1. La3NbSb5 (P63/mcm): r2SCAN+rVV10 volume 28 Å³ per atom
2. CrPaO5 (C2): r²SCAN volume 13 Å³ per atom
3. Fe7Co4Ga (P-1): r²SCAN volume 12 Å³ per atom
4. AuBa3 (P4/mmm): r²SCAN volume 47 Å³ per atom
5. TiTlLiTe3 (P2_1/m): r2SCAN+rVV10 volume 28 Å³ per atom
6. Hg2Tl6Sb (P-62m): r²SCAN volume 31 Å³ per atom
7. Hf3AlCN (P-3m1): r²SCAN volume 15 Å³ per atom
8. La4SbSe3 (I4/mmm): r2SCAN+rVV10 volume 30 Å³ per atom
9. RaTe2 (I4/mcm): r2SCAN+rVV10 volume 41 Å³ per atom
10. CoBiSr2O6 (I4/m): r2SCAN+U volume 13 Å³ per atom
11. C14H12BBrF4O2 (P-1): r2SCAN+rVV10 volume 10 Å³ per atom
12. Cs3IBr2 (P-3m1): r2SCAN+rVV10 volume 50 Å³ per atom
13. Hf3RuIr2 (Cmmm): r²SCAN volume 17 Å³ per atom
14. FeScGe (P-62m): r²SCAN volume 16 Å³ per atom
15. KC2N3 (P2_1/c): r²SCAN volume 15 Å³ per atom; vs lab value: volume 15.18 Å³/atom (diffraction)
16. NiTaO9P2 (Pnma): r2SCAN+U volume 13 Å³ per atom
17. Cd3SnS2F6 (C2/m): r²SCAN volume 17 Å³ per atom
18. C9H5ClINO (P2_1/c): r2SCAN+rVV10 volume 13 Å³ per atom
19. Mn2CrB4 (Immm): r²SCAN volume 8 Å³ per atom
20. CuCe2CsSeS3 (Cmcm): r2SCAN+rVV10 volume 27 Å³ per atom
21. Pu2ScCl6 (C2/m): r2SCAN+rVV10 volume 26 Å³ per atom
22. Ga2MgTeS6 (C2/c): r²SCAN volume 22 Å³ per atom
23. Tl3Ra (P6_3/mmc): r²SCAN volume 36 Å³ per atom
24. KCm2F8 (C2/m): r²SCAN volume 15 Å³ per atom